At the DFT (PBEsol) level, orthorhombic GeSi2O6 in C222 (under biaxial strain of -1.6% in the (001) plane) shows a longest distance from Ge to its first shell of neighbours of 1.727 Å and a strain normal to the (001) plane of 1.951 %.

According to DFT (PBE), SiO2 in I41/amd has an energy relative to the P41212 structure of 239.8 meV/atom.

According to DFT (PBE), scheelite-type hafnium germanate (uniaxial [100] strain of -1.5%, laterally clamped) (remark: doubtful) has an electron effective mass of 0.72 m_e.

According to DFT-LDA, tetragonal CsBrF in I4/mmm has a lattice constant a of 4.140 Å, a lattice constant c of 19.31 Å, a density of 4.653 g/cm³ and a mean distance to the nearest neighbour of 2.529 Å.

According to DFT (PBEsol), rhombohedral MgCdSn2O6 in R3 (under biaxial strain of +0.5% in the (0001) plane) has a strain normal to the (0001) plane of -0.444 %.

According to WC, orthorhombic CoZrSi2 in Pmn21 has a calculated band gap of 0.00 eV.

According to PET-OMat-S (machine-learned potential), rock salt yttrium monosulphide has a longitudinal speed of sound in a polycrystal of 5.210 km/s, a transverse speed of sound in a polycrystal of 2.410 km/s and an elastic Debye temperature of 292.5 K. Measurements on it find a longitudinal speed of sound of 5.79 km/s (from the elastic constants, on a single crystal), a transverse speed of sound of 3.181 km/s (single crystal, isotropic average of ultrasonic single-crystal elastic constants) and a Debye temperature of 358 K (single crystal, calorimetric, low-temperature specific heat).

At the DFT (PBE) level, rhombohedral Hf8O13 in R-3 (under biaxial strain of +0.8% in the (10-10) plane) (remark: doubtful) shows a hole mass (harmonic mean over directions) of 0.732 m_e.

According to PET-MAD-S 1.6 (machine-learned potential), hexagonal MoRu in P-6m2 (under biaxial strain of -0.8% in the (0001) plane) has a volume of 14.5 Å³/atom.

At the PBE+D3(BJ) level, Sn3S4Se2 in P-3m1 (+0.75% biaxial strain in the (0001) plane) shows a volume of 23.6 Å³/atom.

According to PET-OMAD-S (machine-learned potential), orthorhombic BaSrHf2O6 in Pmm2 (uniaxial [001] strain of +3.6%, laterally clamped) has an energy relative to the unstrained cell of 14.19 meV/atom and a uniaxial stress, positive in tension of 8.569 GPa.

At the SevenNet-0+D3(BJ) (machine-learned potential) level, Pb3ZrTi2O9 in Pmm2 (-1% biaxial strain in the (001) plane) shows an energy relative to the unstrained cell of 1.142 meV/atom and a mean in-plane stress, positive in tension of -1.360 GPa.

According to DFT-LDA, a freestanding sheet of CoSBr has a work function of 5.72 eV.

According to DFT (PBE), cubic BiSn in Fm-3m (uniaxial strain ∥ [110]: +2%) (remark: doubtful: the k-mesh, or the interpolation on it, may be too coarse) has a density of states within about 0.2 eV of the Fermi level of 0.632 states/eV per atom and a mean Fermi velocity of 12.34 10⁵ m/s.

At the DFT (PBE) level, orthorhombic Sc2Ni5B4 in Pbam shows a lattice constant a of 8.442 Å, a lattice constant b of 9.257 Å and a lattice constant c of 2.900 Å.

At the DFT (PBE) level, fluorite-type magnesium difluoride shows a lowest optical phonon at the zone centre (negative if imaginary) of 234.3 cm⁻¹ and a mean electronic relative permittivity of 2.097. As measured, MgF2 (rutile, P42/mnm) has an electronic permittivity of 1.9.

At the PET-MAD-S 1.6 (machine-learned potential) level, Hf2V2Si3Ge in Pm shows a formation energy of -0.53 eV/atom.

According to DFT (r2SCAN), Heusler Co2MnSi in Fm-3m has a density of states within about 0.2 eV of the Fermi level of 0.275 states/eV per atom, a mean Fermi velocity of 5.736 10⁵ m/s, a spin polarisation near the Fermi level of 99.83 % and a largest spin moment on one atom of 3.043 μB. Measurements on Co2MnSi (Fm-3m) find an ordered moment of 3.6 μB (L21, for Mn).

At the DFT-LDA level, monoclinic Mg2HgZnS4 in Cm (remark: doubtful: it includes the strain energy of another functional's geometry) shows a formation energy of -0.97 eV/atom.

According to DFT (PBE), orthorhombic TBCCO-2201 in Cmce has a longest distance from Tl to its first shell of neighbours of 2.082 Å.

According to DFT-LDA, PtNi in P-6m2 has a density of states within about 0.2 eV of the Fermi level of 1.668 states/eV per atom, a mean Fermi velocity of 2.504 10⁵ m/s, a spin polarisation near the Fermi level of -73.64 % and a largest spin moment on one atom of 0.810 μB. Measurements on Ni0.5Pt0.5 (alloy, Fm-3m) find an ordered moment of 0.28 μB (for Ni, magnetic diffuse neutron scattering).

At the DFT (PBEsol) level, tetragonal ordered AlP0.5As0.5 in P-4m2 (uniaxial strain ∥ [110]: -1%) (remark: doubtful) shows a mean electronic relative permittivity of 8.909.

At the PET-OMAD-S (machine-learned potential) level, cubic KInSn in F-43m shows a lowest optical phonon at the zone centre (negative if imaginary) of 111.5 cm⁻¹.

According to SevenNet-0+D3(BJ) (machine-learned potential), hexagonal Lu4P2O3 in P-6m2 has a volume of 16.8 Å³/atom.